DFT results

Formula & Symmetry & Case & Theory & Remark & Result & measured \\
\hline
B1 LaSb & - & - & DFT (PBEsol) & - & bulk modulus 57 GPa & bulk modulus 71.5 GPa (powder, high-pressure X-ray diffraction) \\
Ag3Ni2In & #187 & - & WC & - & electronic density of states near the Fermi level (within about 0.2 eV) 0.617 states/eV per atom & - \\
Ti3InN4 & Pm-3m & - & PET-OMAD-S (machine-learned potential) & - & formation energy per atom -1.20 eV atom⁻¹ & - \\
Sc2InGaO6 & #146 & -1.5% (0001) biaxial strain & DFT (PBEsol) & - & strain energy per atom 6.318 meV/atom; average in-plane normal stress (+ tensile, − compressive) -5.750 GPa & - \\
orthorhombic BaI2 & #62 & - & PET-OMAD-S+D3(BJ) (machine-learned potential) & - & V/N 38.2 Å³ per atom & volume 42.18 Å³/atom (diffraction) \\
In3Cu5O4 & #12 & - & DFT (PBE) & - & a 10.95 Å; length of lattice vector b 6.652 Å; c 6.138 Å; ρ 5.889 g/cm3; ⟨d_NN⟩ 1.997 Å; interaxial angle β in the conventional cell 113.6 deg & - \\
tetragonal SrRuO3 & #140 & +2% axial strain in the [001] direction & PET-OMat-S (machine-learned potential) & - & V/N 12.5 Å³ per atom & unstrained SrRuO3 (Pnma): volume 12.08 Å³/atom (diffraction) \\
Sn2GeSi3N8 & #6 & +1.2% axial strain in the [001] direction & SevenNet-0 (machine-learned potential) & - & V/N 12.8 Å³ per atom & - \\
ordered MgTe0.5S0.5 & #115 & - & DFT (PBE) & - & minimum optical phonon frequency ω_min at the Γ point (imaginary modes negative) 89.14 cm^-1 & - \\
Pb3ZrNb2O9 & Cmmm & +2.4% biaxial strain in the (001) plane, other dimensions held & r2SCAN meta-GGA & - & ⟨d_NN⟩ 2.230 Å; shortest Zr–X distance (X in the first shell) 2.046 Å; longest Zr–X distance (X = first-shell neighbor) 2.151 Å & - \\
La4Ni3O8 & I4/mmm & +2% biaxial strain in the (001) plane, other dimensions held & DFT (PBE) & doubtful & electronic density of states near the Fermi level (within about 0.4 eV) 0.292 states/eV per atom & - \\
AuCu2Sn3 & #164 & - & DFT (PBE) & - & V/N 21.1 Å³ per atom & - \\
ordered Ga0.125Al0.875 & #65 & -2% axial strain in the [010] direction & DFT (PBE) & - & calculated E_gap 0.00 eV & - \\
tetragonal TlS & #140 & - & mBJ & - & calculated E_gap 1.16 eV & band gap 0.94 eV (thermal gap from electrical transport) \\
Ti2CSi & Pmm2 & +2.4% biaxial strain in the (001) plane & DFT (PBE) & - & electronic density of states near the Fermi level (within about 0.2 eV) 0.572 states/eV per atom; average v_F 2.279 10⁵ m/s & - \\
rock-salt ZrN & #225 & +1% axial strain in the [001] direction & DFT (PBEsol) & - & total DOS at the Fermi energy 0.331 states/eV per atom; average v_F 10.28 10⁵ m/s; strain energy per atom 1.816 meV/atom; uniaxial normal stress (compression negative) 5.074 GPa & - \\